Task: estimate the DFT (r2SCAN) result for Sr2Mg2SiGe (Pmc21, no. 26).
Answer: median energy of the optical transitions 2.450 eV

Q: What does PET-OMAD-S (machine-learned potential) give for Cs2TlCl3 (Immm, no. 71)?
A: The volume is 37.5 Å³/atom.

Task: estimate the HSEsol result for Rb2O8IBr (I-4m2) (at 5 GPa).
Answer: theoretical band gap 4.61 eV

Q: What does hybrid DFT (HSE06) give for Cs2CdGeO4 (I-4)?
A: The energy of formation is -1.61 eV/atom.

Q: What does OFR2 give for MgZr2Pt9 (P4/mmm, no. 123) ((110) in-plane biaxial strain of +2%)?
A: The theoretical band gap is 0.00 eV.

Q: What does SevenNet-l3i5 (machine-learned potential) give for Al2Ti2O7 (C2/m, no. 12) (remark: without LO-TO splitting)?
A: The top optical phonon is 915 cm-1.

Task: estimate the r2SCAN+D3(BJ) result for PNO2F6 (C2/m) (at 2 GPa) (remark: doubtful).
Answer: hole mass (harmonic mean over directions) 7.186 m_e

Task: estimate the DFT (r2SCAN) result for PbSiGe2 (Amm2) (on the lattice of SnSiGe2).
Answer: mean distance to the nearest neighbour 2.453 Å and mean distance from the Pb site to its 4 nearest neighbours 2.649 Å

Q: What does SevenNet-l3i5 (machine-learned potential) give for MnNi6Sn (P4/mmm, no. 123) (remark: without LO-TO splitting)?
A: The top optical phonon is 272 cm-1.

Task: estimate the GW (G₀W₀@r2SCAN) result for C6H9N3S2 (P21) (at 1 GPa).
Answer: theoretical band gap 3.71 eV

Task: estimate the SevenNet-0+D3(BJ) (machine-learned potential) result for Hf4SnS5Se5 (P3m1).
Answer: energy of formation -1.32 eV/atom

Q: What does PET-OMat-S (machine-learned potential) give for CrCo7 (P4/mmm, no. 123)?
A: The volume is 10.8 Å³/atom.

Q: What does PET-OMat-S (machine-learned potential) give for MnFe4Co15 (P4/mmm, no. 123) (remark: without LO-TO splitting)?
A: The top optical phonon is 282 cm-1.

Q: What does DFT-PBEsol give for Hf3Ge2 (P4/mbm, no. 127) (under 10 GPa)?
A: The volume is 17.2 Å³/atom.

Task: estimate the B1WC result for Ag3AlGa2S6 (P31c, no. 159) (+2.4% [11-20] uniaxial strain).
Answer: theoretical smallest direct gap 2.260 eV

Task: estimate the DFT-PBEsol result for Ru2CuAl6 (C2/c, no. 15).
Answer: density of states within about 0.4 eV of the Fermi level 0.473 states/eV per atom

Q: What does DFT-PBEsol give for Cs2Rb2TeSe (Aem2, no. 39) (remark: doubtful: it relaxed to a cell whose proportions differ from the given one's by over 8%)?
A: The hole mass (harmonic mean over directions) is 2.210 m_e and the energy relative to the Imma order is -0.163 meV/atom.

Task: estimate the PET-OMat-S (machine-learned potential) result for ordered AlP0.625As0.375 (Amm2, no. 38).
Answer: volume 21.8 Å³/atom

Q: What does DFT-PBEsol give for La3PbB (Pm-3m)?
A: The volume is 29.0 Å³/atom.

Task: estimate the r2SCAN+D3(BJ) result for C6H13ClN2 (Cmc21, no. 36) (under 2 GPa) (remark: doubtful: two programs disagree under rVV10).
Answer: hole mass (harmonic mean over directions) 5.865 m_e

Task: estimate the hybrid DFT (HSE06) result for MnB2GeO6 (R-3, no. 148) (ferromagnetically ordered) (remark: doubtful).
Answer: hole mass (harmonic mean over directions) 2.656 m_e

Q: What does SevenNet-l3i5 (machine-learned potential) give for Sc2VAlO6 (R3, no. 146)?
A: The elastic constant C11 is -3478 GPa, the elastic constant C12 is 3950 GPa, the elastic constant C13 is 122.7 GPa, the elastic constant C33 is 234.4 GPa and the elastic constant C44 is -9298 GPa.

Task: estimate the PET-OMAD-S+D3(BJ) (machine-learned potential) result for rhombohedral S (under 0.5 GPa).
Answer: lowest optical phonon at the zone centre (negative if imaginary) 115.3 cm⁻¹

Task: estimate the DFT (r2SCAN) result for Co5Pt2Ni (R3m, no. 160).
Answer: volume 12.2 Å³/atom

Task: estimate the DFT-PBEsol result for Au3NbSe3Te (R3m, no. 160).
Answer: volume 27.4 Å³/atom

Q: What does DFT (r2SCAN) give for Mg6Pd2AlGa (Pmm2, no. 25)?
A: The theoretical band gap is 0.00 eV.

Task: estimate the HSEsol result for MgVBr6 (R-3, no. 148) (ε_biax = +3% in the (0001) plane, all other strains zero) (remark: doubtful: the run may have ended in a false, metastable or unconverged electronic or spin state).
Answer: theoretical band gap 0.00 eV

Q: What does rVV10 give for C2As4O4Se3 (C2/c)?
A: The energy of formation is -0.15 eV/atom.

Q: What does DFT (LDA) give for Li2TlAsS4 (I-42m, no. 121) ((100) in-plane biaxial strain of +1.5%)?
A: The theoretical band gap is 1.12 eV.

Task: estimate the DFT (r2SCAN) result for Ti3Si5C8 (P3m1, no. 156) ((11-20) in-plane biaxial strain of +2%).
Answer: theoretical band gap 0.83 eV

Q: What does DFT-PBEsol give for Re3Si (Fm-3m) (on the lattice of Ti3Si)?
A: The bulk modulus is 233 GPa.

When C32H34N2O2S2 (P-1) is measured, the volume is 9.44 Å³/atom (173 K, diffraction).
Q: What does r2SCAN+D3(BJ) give for C32H34N2O2S2 (P-1, no. 2)?
A: The volume is 9.0 Å³/atom.